Q: What does LDA give for cattierite (CoS2) (non-spin-polarized)?
A: The average DOS within approximately ±0.4 eV of the Fermi level is 0.761 states/eV per atom.

Task: estimate the LDA result for Sr3Fe2O5Br2 [I4/mmm] (+2.25% uniaxial strain along [001], other dimensions held).
Answer: average DOS within approximately ±0.4 eV of the Fermi level 0.357 states/eV per atom, spin polarization near EF -25.90 % and maximum site-projected spin moment 3.204 μB
In the lab, unstrained Sr3Fe2O5Br2 (I4/mmm) shows an ordered moment of 4.08 μB (for Fe, 4 K, neutron powder diffraction).

Task: estimate the LDA result for TaMo3S8 [Imm2] (+4.5% biaxial strain in the (010) plane, other dimensions held).
Answer: average DOS within approximately ±0.4 eV of the Fermi level 0.267 states/eV per atom, energy relative to the unstrained structure 58.34 meV/atom and mean in-plane stress (negative in compression) 11.15 GPa

Q: What does LDA give for Re3MoO12 [P4/mmm]?
A: The average DOS within approximately ±0.4 eV of the Fermi level is 0.189 states/eV per atom.

Task: estimate the revTPSS result for Ti4Nb3Al9 [P4/mmm] (-3% biaxial strain in the (001) plane, other dimensions held).
Answer: average DOS within approximately ±0.4 eV of the Fermi level 0.597 states/eV per atom and mean in-plane stress (negative in compression) -10.54 GPa

Q: What does LDA (VWN) give for Cu7Mo6 [R-3m] ((0001)-plane biaxial strain: +3%, cell clamped out of plane)?
A: The average DOS within approximately ±0.4 eV of the Fermi level is 0.867 states/eV per atom.

Task: estimate the PBE result for δ3-MoN.
Answer: average DOS within approximately ±0.4 eV of the Fermi level 0.404 states/eV per atom

Q: What does PBEsol give for TaNbS5 [Imma]?
A: The average DOS within approximately ±0.4 eV of the Fermi level is 0.414 states/eV per atom.